1. B2 RuAl: DFT-r2SCAN mean density of states in a window of roughly ±0.4 eV centred on E_F 0.743 states/eV per atom, Voigt–Reuss–Hill shear modulus 118.3 GPa, aggregate Young's modulus Y (VRH) 301.4 GPa, stiffness matrix element C11 352.1 GPa, stiffness matrix element C12 158.2 GPa, stiffness matrix element C44 135.1 GPa; vs expt.: shear modulus 106 GPa (polycrystal, experimental column of Table 8), Young's modulus 267 GPa (B2)
2. SrZnOS in P63mc, with the lattice vectors of BaZnOS: DFT-r2SCAN (remark: doubtful: two programs disagree under PBEsol) mean bond length between the Sr site and its 3 nearest neighbours 2.461 Å
3. Ge3As4 in P-43m: PBEsol on HSE06 bands + spin-orbit coupling direction-averaged μ_e at 300 K 560.0 cm² V⁻¹ s⁻¹, hole mobility μ_h at 300 K (averaged over directions) 69.32 cm² V⁻¹ s⁻¹
4. HfZrS4 in C2/m, -4.5% uniaxial strain along [010]: rev-vdW-DF2 strain energy 20.53 meV per atom, uniaxial tensile stress (negative in compression) -6.529 GPa
5. ZrTaAg in P4/nmm: DFT-HSE06 mean density of states in a window of roughly ±0.4 eV centred on E_F 0.712 states/eV per atom
6. CsMgCuSe2 in Cmme: DFT-HSE06 computed direct band gap 3.347 eV
7. BVO4 in I-4: PET-OMat-S (machine-learned potential) (remark: without LO-TO splitting) highest-frequency Γ mode without LO–TO splitting 1031 cm-1
8. SrCu4As2 in R-3m: DFT (LDA) formation energy -0.4 eV atom⁻¹
9. Zn2SnSiSbAs3 in P1: SevenNet-l3i5 (machine-learned potential) wavenumber of the lowest-lying optical phonon at the Brillouin zone centre (negative if imaginary) 54.89 cm-1
10. gamma′-Co4N, +0.8% (001) biaxial strain: DFT-PBEsol atomic volume 10 A^3/atom
11. Cd3ZnSTe3 in R3m, +1.5% (11-20) biaxial strain: PET-OMat-S+D3(BJ) (machine-learned potential) (remark: without LO-TO splitting) highest-frequency Γ mode without LO–TO splitting 261 cm-1
12. ScInS2 in R-3m: DFT-HSE06 computed direct band gap 2.191 eV
13. SrYLiSe3 in Cmcm: DFT-HSE06 computed band gap 2.4 eV
14. VAu in P2/m: DFT-PBEsol bulk modulus B_0 203 GPa
15. MgCdSSe in P3m1, at 2 gigapascals: PET-OMat-S (machine-learned potential) wavenumber of the lowest-lying optical phonon at the Brillouin zone centre (negative if imaginary) 54.47 cm-1, lattice thermal conductivity at 300 K, averaged over x, y and z 7.404 W/mK, in-plane (⊥ c) lattice thermal conductivity at 300 K 8.097 W/mK, c-axis lattice thermal conductivity at 300 K 6.019 W/mK, average κ_L at 300 K (isotopically pure) 7.630 W/mK
16. Ra2YMoO6 in Fm-3m, +1.5% (001) biaxial strain: DFT-PBEsol wavenumber of the lowest-lying optical phonon at the Brillouin zone centre (negative if imaginary) 79.42 cm-1